Computed values

Q: What does HSE06@PBE give for GaAl2PAs2 (space group I-4m2) (at 2 GPa)?
A: The calculated Eg (direct) is 2.196 eV.

Task: estimate the MACE-MPA-0 (machine-learned potential) result for BaPd2PSb (space group P4mm) (-1% biaxial strain in the (001) plane).
Answer: strain energy Es 0.741 meV per atom and direction-averaged in-plane stress σip (positive for tension) -0.513 GPa

Q: What does DFT-PBEsol give for NiGa4 (space group I4/mmm)?
A: The electronic DOS in a window of about ±0.4 eV centered on the Fermi energy is 0.419 states/eV per atom.

Q: What does Stillinger-Weber (force field) give for CdZn5S5Se (space group P3m1) (+2% biaxial strain in the (11-20) plane)?
A: The strain energy Es is 6.373 meV per atom and the direction-averaged in-plane stress σip (positive for tension) is 2.315 GPa.

Task: estimate the DFT-PBE result for berlinite AlPO4 (+1.2% shear strain between [1-100] and [11-20]).
Answer: electron effective mass 0.52 mₑ

Task: estimate the DFT-PBEsol result for diamond-cubic Si (space group Fd-3m) (at 1.5 GPa).
Answer: atomic volume 19.8 A^3/atom
In the lab, Si (Fd-3m) at ambient pressure shows a volume of 20.02 Å³/atom (diffraction).

Task: estimate the DFT-PBE result for ZrV3Si4 (space group Pm).
Answer: atomic volume 14.5 A^3/atom

Task: estimate the DFT-PBEsol result for Zn3InScO6 (space group R3m) (on the lattice of Zn3InAlO6).
Answer: electron effective mass 0.24 mₑ

Q: What does DFT-PBEsol give for Cd4SSeTe2 (space group Pm)?
A: The atomic volume is 30.8 A^3/atom.

Q: What does DFT-PBEsol give for Na3LiFe4Se8 (space group P1)?
A: The highest spin magnetic moment among all atomic sites is 3.155 μ_B.

Q: What does SCAN give for HfZrO4 (space group Pc)?
A: The calculated electronic band gap is 4.55 eV.

Task: estimate the r²SCAN+rVV10 result for pyrochroite MnH2O2 (space group P-3m1) (remark: not the ground state).
Answer: magnetic moment per atom 1.00 Bohr magnetons per atom

Task: estimate the DFT (LDA) result for 3C-SiC (space group F-43m) (+1.2% uniaxial strain along [001]).
Answer: calculated density 3.266 g/cm^3, average nearest-neighbor distance 1.878 Å, minimum first-shell distance around Si 1.878 Å, maximum first-shell Si–neighbour separation r_max 1.878 Å and mean strain normal to the load axis -0.304 %
Experiment gives unstrained SiC (zincblende, F-43m) a density of 3.17 g/cm³ (300 K).

Q: What does PET-OMAD-S (machine-learned potential) give for Sn2Pb2Se3Te (space group P4/mmm)?
A: The lowest q = 0 optical phonon frequency ν_opt (minus sign if imaginary) is -60.52 cm^-1.

Task: estimate the PBE+D4 result for CuSe (space group P63/mmc) (started as NiAs type) (remark: doubtful: it includes the strain energy of another functional's geometry).
Answer: ΔE relative to P63/mmc 1.96 meV per atom

Q: What does LDA (VWN) give for FeIn2 (space group Fmmm)?
A: The electronic DOS in a window of about ±0.4 eV centered on the Fermi energy is 0.804 states/eV per atom and the highest spin magnetic moment among all atomic sites is 2.024 μ_B.

Task: estimate the DFT (LDA) result for rock salt HfN (space group Fm-3m).
Answer: atomic volume 11.1 A^3/atom
Experiment gives HfN (Fm-3m) a volume of 11.53 Å³/atom (diffraction).

Task: estimate the PET-MAD-S 1.6 (machine-learned potential) result for K2Cd2PSb (space group P3m1).
Answer: atomic volume 34.8 A^3/atom

Task: estimate the r²SCAN+D3(BJ) result for a freestanding sheet of In2Te3.
Answer: calculated electronic band gap 0.00 eV

Task: estimate the DFT-r2SCAN result for Pb5C3Ge2 (space group R3m) (at 3 GPa).
Answer: calculated electronic band gap 0.00 eV

Q: What does MACE-MPA-0 (machine-learned potential) give for In6P5N (space group P31m)?
A: The atomic volume is 24.3 A^3/atom.

Q: What does DFT-PBE give for a freestanding sheet of As4P3I3 (+2% biaxial strain in its plane)?
A: The strain energy Es is 2.926 meV per atom and the mean in-plane stress (σxx + σyy)/2 (negative in compression) is 0.695 N/m.

Task: estimate the CHGNet 0.3.0 (machine-learned potential) result for DyPtBi (space group F-43m) (remark: not the ground state).
Answer: atomic volume 25.6 A^3/atom

Task: estimate the SevenNet-0 (machine-learned potential) result for MgAl2ZrO6 (space group P4/mmm).
Answer: formation energy -2.66 eV/atom